Simulation summary

Th3P4-type La3Te4, -1% [110] uniaxial strain; r²SCAN; volume per atom: 32.6 A^3/atom; vs expt.: unstrained La3Te4 (I-43d): volume 31.79 Å³/atom (diffraction)
cubic TiRuFeGe (F-43m); rev-vdW-DF2; volume per atom: 13.0 A^3/atom
C40 NbSi2 (P6222), +3% biaxial strain in the (10-10) plane; PET-OMat-S (machine-learned potential); volume per atom: 15.5 A^3/atom; vs expt.: unstrained NbSi2 (P6222): volume 14.60 Å³/atom (diffraction)
orthorhombic Ti3Co2PdSi3 (Amm2); GGA-PBEsol; volume per atom: 13.2 A^3/atom
tetragonal SiC (P-4m2); r²SCAN; volume per atom: 10.6 A^3/atom; vs expt.: SiC (R3m): volume 10.33 Å³/atom (diffraction)
trigonal HgGe3C2 (P3m1); GGA-PBEsol; volume per atom: 16.5 A^3/atom
D1a MoNi4, -1.5% [110] uniaxial strain; r²SCAN; volume per atom: 11.3 A^3/atom; vs expt.: unstrained MoNi4 (I4/m): volume 11.66 Å³/atom (diffraction)
monoclinic Y4In2O (P21/m), +2% isotropic strain within the (001) plane; r²SCAN; volume per atom: 27.0 A^3/atom
tetragonal Nb2Co3Al (P4/mmm); GGA-PBEsol; volume per atom: 12.9 A^3/atom
rhombohedral Pb2Cd2SnSe5 (R3m); PET-MAD-S 1.6 (machine-learned potential); volume per atom: 26.4 A^3/atom
tetragonal Sr2CoH5 (I4mm); r²SCAN; volume per atom: 12.8 A^3/atom
orthorhombic V2Cr2Al5 (Immm); PET-OMat-S (machine-learned potential); volume per atom: 14.1 A^3/atom
monoclinic Sr4ZnCdO6 (C2/m); HSE; volume per atom: 15.7 A^3/atom
orthorhombic NiTe2 (Cmcm); rVV10; volume per atom: 24.5 A^3/atom; vs expt.: NiTe2 (P-3m1): volume 22.94 Å³/atom (diffraction)
A15 Cr3Rh, +0.5% isotropic strain within the (001) plane; GGA-PBEsol; volume per atom: 12.0 A^3/atom
RhNi7 (Fm-3m), -0.8% biaxial strain in the (001) plane; r²SCAN; volume per atom: 11.0 A^3/atom
tetragonal LiHg2InSe2S2 (P-4), -1% isotropic strain within the (001) plane; r²SCAN; volume per atom: 25.8 A^3/atom
rhombohedral LuCuO2 (R-3m); optPBE-vdW; volume per atom: 15.0 A^3/atom
orthorhombic BaPdBi2 (Cmcm); HISS; volume per atom: 30.6 A^3/atom
tetragonal Ca2Cd4Zn3Ga (P-4m2); MACE-MPA-0 (machine-learned potential); volume per atom: 22.9 A^3/atom
tetragonal Fe9Co2Mn (P4/mmm); GGA-PBEsol; volume per atom: 10.9 A^3/atom
L21 FeNi2Ga, magnetic configuration: parallel; optB86b-vdW; volume per atom: 11.6 A^3/atom
Nb3Fe8Zn (P3m1); PET-OMat-S (machine-learned potential) (remark: not the ground state); volume per atom: 12.8 A^3/atom
monoclinic Pb7SnS6Se2 (C2/m); GGA-PBEsol; volume per atom: 26.1 A^3/atom